Calculated properties

With r2SCAN, we obtain for TlZnSbF6 in P3 a V/N of 17.2 Å^3/atom. Calculations on LaMgZn2Ge2 in P-3m1 with r2SCAN yield a V/N of 19.9 Å^3/atom. Calculations on La3Zn2In2 in C2/m with r2SCAN yield a V/N of 28.5 Å^3/atom. Calculations on LaAl4 in Imma with r2SCAN yield a V/N of 20.9 Å^3/atom. Calculations on TaNbNi in Fddd with r2SCAN yield a V/N of 15.5 Å^3/atom. With r2SCAN, we obtain for YTi2Ru3 in P4/mmm a V/N of 16.0 Å^3/atom. With r2SCAN, we obtain for Sr6Ag2Au in P2_1/c a V/N of 40.0 Å^3/atom. With r2SCAN, we obtain for MgPd2Zn2 in C2/m a V/N of 14.7 Å^3/atom. With r²SCAN+U, we obtain for MgMn3CrO8 in Cm a V/N of 10.9 Å^3/atom. With r2SCAN, we obtain for Al2O3 in C2/m a V/N of 9.2 Å^3/atom. Experiment gives Al2O3 (R-3c) a volume of 8.50 Å³/atom (diffraction). Calculations on Ni(PF6)2 in P-1 with r²SCAN+U+rVV10 yield a V/N of 10.7 Å^3/atom. With r2SCAN, we obtain for TmScO2Se in P2_1/m a V/N of 16.6 Å^3/atom. Calculations on C16H13NO6W in P-1 with r²SCAN+rVV10 yield a V/N of 10.5 Å^3/atom. Calculations on Fr2MnCl5 in I4mm with r²SCAN+U+rVV10 yield a V/N of 34.2 Å^3/atom. Calculations on LaAgOSe in P4/nmm with r2SCAN yield a V/N of 20.1 Å^3/atom. Calculations on Ni2PtGa in P4/mmm with r2SCAN yield a V/N of 12.5 Å^3/atom. Calculations on GeTaF7 in P21/m with r²SCAN+rVV10 yield a V/N of 12.9 Å^3/atom. Calculations on NaCd(BF4)F2 in C2 with r2SCAN yield a V/N of 12.9 Å^3/atom. Calculations on Sc2ZrNi2 in P4/mbm with r2SCAN yield a V/N of 18.0 Å^3/atom. With r2SCAN, we obtain for Tl2PdF6 in P-3m1 a V/N of 15.9 Å^3/atom. Calculations on K2Ca3F8 in C2/m with r2SCAN yield a V/N of 18.7 Å^3/atom. With r2SCAN, we obtain for Zr3Ge2 in P4/mbm a V/N of 19.5 Å^3/atom. With r²SCAN+rVV10, we obtain for Zr3TaSe8 in R-3m a V/N of 25.1 Å^3/atom. With r2SCAN, we obtain for Co3SnB in Pm-3m a V/N of 11.5 Å^3/atom. Calculations on MgCuAgAl in F-43m with r2SCAN yield a V/N of 15.4 Å^3/atom. Calculations on La5Zn2 in Ibam with r2SCAN yield a V/N of 30.3 Å^3/atom. Calculations on SrRhCu in Imma with r2SCAN yield a V/N of 18.5 Å^3/atom. With r²SCAN+rVV10, we obtain for Rb3Pu2TiSe6 in C2/m a V/N of 29.6 Å^3/atom. With r2SCAN, we obtain for NbVAs2 in Pnma a V/N of 16.6 Å^3/atom. With r2SCAN, we obtain for LaYIn4 in Imm2 a V/N of 27.1 Å^3/atom. Calculations on Sr2Pd6InGe in C2/m with r2SCAN yield a V/N of 21.8 Å^3/atom. With r²SCAN+rVV10, we obtain for CaLaAu2Sb2 in P63/mmc a V/N of 26.1 Å^3/atom.